Q: What does rMS-RPBEl give for BaPb2Te3 in P-3m1 (+1% biaxial strain in the (0001) plane)?
A: The theoretical Eg is 1.4 eV.

Q: What does SCC-DFTB+LJ (tight binding) give for C7H9N in C2/c (at 1.5 GPa)?
A: The theoretical Eg is 4.3 eV.

Task: estimate the evGW0@r2SCAN result for CrAl in Fd-3m (+1.5% biaxial strain in the (110) plane).
Answer: theoretical Eg 0.9 eV

Task: estimate the hybrid DFT (HSE06) result for PtCu in Pm3̄m, cubic.
Answer: theoretical Eg 0.0 eV

Q: What does PBEsol+SOC give for lead bromochloride in Cmmm, orthorhombic?
A: The theoretical Eg is 2.2 eV.

Q: What does DFT-LDA give for NiAs-type magnesium telluride (+1% strain applied along the [11̄00] axis)?
A: The theoretical Eg is 0.7 eV.
Measurements on unstrained MgTe (zincblende, F-43m) find a band gap of 3.4 eV (direct, low temperature).

Task: estimate the hybrid DFT (HSE06) result for In₆N₄PAs in P3m1, trigonal (biaxially strained by -1% in the (0001) plane).
Answer: theoretical Eg 0.0 eV

Q: What does DFT (r2SCAN) give for HgMnTe₂ in P3m1, trigonal (remark: not the ground state; doubtful: the gap is so narrow that the bands may be crossed or inverted)?
A: The theoretical Eg is 0.1 eV.

Q: What does DFT (PBEsol) give for BaGa₄O₇ in Pmn2₁, orthorhombic?
A: The theoretical Eg is 2.8 eV.

Q: What does rMGGAC give for KVSe₂O₈ in C2/m, monoclinic (with the lattice vectors of KVS₂O₈)?
A: The theoretical Eg is 0.8 eV.

Q: What does HSE12 give for Au3Cu2 in R-3m (on the lattice of Pt3Cu2)?
A: The theoretical Eg is 0.0 eV.

Q: What does HSE06+D3 give for α-bismuth selenide (uniaxial ε_[11̄00] = +3%, ε⊥ = 0)?
A: The theoretical Eg is 0.9 eV.
When unstrained Bi2Se3 (quintuple-layer structure, R-3m) is measured, the band gap is 0.3 eV (ARPES).